CaCdAsI (#25), uniaxial [001] strain of +2% by GGA-PBE => calculated bandgap energy 1.0 eV
TiW intermetallic (#221), uniaxially strained by +2.4% along [111], zero transverse strain by r²SCAN => electronic density of states near the Fermi level (within about 0.2 eV) 1.652 states/eV per atom, mean Fermi speed 4.487 10⁵ m/s, E_strained − E_unstrained 7.556 meV atom⁻¹, σ_uniaxial (tensile > 0) 6.452 GPa
lithium manganese cobalt phosphide (Li2MnCoP2) (#115), under biaxial strain of -0.5% in the (001) plane by MACE-MPA-0 (machine-learned potential) => E_strained − E_unstrained 0.325 meV atom⁻¹, average in-plane stress (tensile positive) -0.797 GPa
ordered InSb0.5As0.5 (#156) by PET-OMat-S (machine-learned potential) => V/N 33 Å3/atom
manganese platinum antimonide (MnPtSb) (#216) by GGA-PBEsol => V/N 19 Å3/atom; vs measured: volume = 19.96 Å³/atom (diffraction)
ordered In0.5Sc0.25Al0.25N (#6), under biaxial strain of +1% in the (100) plane by GGA-PBEsol => unit cell dimension a 5.831 Å, cell parameter along the b axis 3.418 Å, length of lattice vector c 5.991 Å, ρ 5.300 g cm⁻³, mean NN distance 2.007 Å, shortest Al–neighbor distance in the first coordination shell 1.908 Å
ScBiO4 (I-4) by LAK => calculated bandgap energy 2.8 eV
o-hafnium oxide (#29), at 9 GPa by GGA-PBEsol => V/N 11 Å3/atom; vs measured: HfO2 (P21/c) at ambient pressure: volume = 11.53 Å³/atom (diffraction)
BN (P-6m2), +2% biaxial strain in the (0001) plane, other dimensions held by r2SCAN+rVV10 => E_strained − E_unstrained 23.24 meV atom⁻¹, average in-plane stress (tensile positive) 20.76 GPa
alpha-Si3N4 (P31c) by r²SCAN => V/N 10 Å3/atom; vs measured: volume = 10.49 Å³/atom (diffraction)
tetragonal scheelite bismuth vanadate by PET-OMAD-S (machine-learned potential) => V/N 13 Å3/atom; vs measured: BiVO4 (Pbcn): volume = 13.44 Å³/atom (diffraction)
NiSiN2 (#156), [11-20], [0001] shear strain component = +3% by GGA-PBE => calculated bandgap energy 0.0 eV